Calculated properties

Compound  Space group  System  lab value  Method  Cell volume per atom [A^3/atom]
rhombohedral ordered Na$_{0.5}$Li$_{0.5}$NbO$_3$  R3  under uniaxial strain of -0.8% in the [0001] direction  -  MACE-MPA-0 (machine-learned potential)  12
tetragonal ordered MgS$_{0.25}$Se$_{0.25}$Te$_{0.5}$  P$\bar{4}$2m  -  -  DFT-LDA  28
β-Si3N4  P63/m  -2.4% biaxial strain in the (0001) plane  unstrained Si3N4 (P63/m): volume 10.39 Å³/atom (200 K, diffraction)  DFT (PBEsol)  10
cubic CdSe  Fm$\bar{3}$m  initially in the B1 phase  CdSe (P63mc): volume 28.05 Å³/atom (diffraction)  r2SCAN+D3(BJ)  22
monoclinic PbNa$_2$O$_2$  C2/c  -  -  revPBE  22
trigonal RuRe  P3m1  -1.5% equibiaxial strain in (0001)  -  PET-OMat-S (machine-learned potential)  14
tetragonal Cr$_3$YSr$_2$O$_8$  P4/mmm  -  -  PBE+U  13
Li5NCl2  R-3m  +0.75% uniaxial strain along [1-100]  -  PET-MAD-S 1.6 (machine-learned potential)  14